compound, space group, system, functional, remark, result, experiment
LiBaOH, P4/nmm, "Na substituting for Li, 1 in 8", r²SCAN, -, calculated max. energy gap near EF 2.702 eV; calculated E_gap (HOMO-LUMO) 2.702 eV, -
strontium orthostannate (Sr2SnO4), "P4_2/ncm, #138", "Si(O) (site 1 of 3), 1/16 substitution", HSE06, "doubtful: the moment doesn't fit the electron count, so bands are partly filled on this k-mesh", calculated max. energy gap near EF 0.289 eV; calculated E_gap (HOMO-LUMO) 0.000 eV; total spin magnetic moment of the cell 1.5 μ_B; highest spin magnetic moment among all atomic sites 0.115 μ_B, "undoped Sr2SnO4 (Cmce): optical gap 4.6 eV (roughly, at an unstated temperature, by optical absorption)"
B-type scandium oxide, -, "Pd(Sc) (site 3 of 3), 1/12 substitution", r²SCAN, doubtful, calculated max. energy gap near EF 1.089 eV, undoped Sc2O3 (Ia-3): band gap 6.0 eV (approximate)
CaMoO4, C2/c, "Sc substituting for Mo, 1 in 4", r2SCAN-L, -, calculated max. energy gap near EF 2.523 eV; calculated E_gap (HOMO-LUMO) 0.165 eV, "undoped CaMoO4 (tetragonal scheelite, I41/a): band gap 4.5 eV (single crystal, optical absorption)"
tungsten trioxide (WO3), "P4/nmm, #129", -, HSE06, -, calculated max. energy gap near EF 1.696 eV; calculated E_gap (HOMO-LUMO) 1.696 eV, WO3 (P21/c): band gap 2.7 eV (indirect)
cadmium stannate (Cd2SnO4), "Pbam, #55", "Ru(Sn), 1/4 substitution", DD-r2SCANH, doubtful, calculated max. energy gap near EF 2.130 eV, -
potassium tantalate (KTaO3), "Pm-3m, #221", "Zn(Ta), 1/8 substitution", HSE06, -, calculated max. energy gap near EF 3.180 eV; calculated E_gap (HOMO-LUMO) 0.000 eV, "undoped KTaO3 (perovskite, Pm-3m): band gap 3.6 eV"
defect chalcopyrite cadmium aluminum selenide, "I-4, #82", "Mg(Al) (site 1 of 2), 1/10 substitution", LDA, -, calculated max. energy gap near EF 1.989 eV; calculated E_gap (HOMO-LUMO) 0.000 eV, "undoped CdAl2Se4 (I-4): band gap 3.08 eV (13 K, optical energy gap)"
Al2BAs3, Imm2, "neutral B interstitial, 30-atom cell", PBEsol, -, calculated max. energy gap near EF 0.441 eV; calculated E_gap (HOMO-LUMO) 0.000 eV, -
potassium metatitanate (K2TiO3), "Cmcm, #63", "Zr(Ti), 1/6 substitution", B3LYP, -, calculated max. energy gap near EF 5.539 eV; calculated E_gap (HOMO-LUMO) 5.539 eV, -
BeHgS2, "P-4m2, #115", "B(Be), 1/8 substitution", HSE06, -, calculated max. energy gap near EF 1.821 eV; calculated E_gap (HOMO-LUMO) 0.000 eV, -
Ga5AlP5As, "P1, #1", "O(P) (site 4 of 5), 1/10 substitution", HSE06, -, calculated max. energy gap near EF 0.252 eV; calculated E_gap (HOMO-LUMO) 0.136 eV; total spin magnetic moment of the cell 1 μ_B; highest spin magnetic moment among all atomic sites 0.341 μ_B, -
ordered CdS0.75Te0.25, "P-4m2, #115", -, M08-SO, -, calculated max. energy gap near EF 2.829 eV; calculated E_gap (HOMO-LUMO) 2.829 eV, -
akimotoite (magnesium metasilicate), -, "Fe(Si), 1/14 substitution", HSE06, doubtful, calculated max. energy gap near EF 3.440 eV, "undoped MgSiO3 (enstatite, Pbca): band gap 8.8 eV (300 K, normal-incidence specular reflectance)"
ScCd3InO6, "R3m, #160", -, HSE06, -, calculated max. energy gap near EF 1.741 eV; calculated E_gap (HOMO-LUMO) 1.741 eV, -
Sc5Ga3N8, P2/m, "Sn substituting for Ga (site 2 of 2), 1 in 6", r²SCAN, -, calculated max. energy gap near EF 1.546 eV; calculated E_gap (HOMO-LUMO) 0.000 eV, -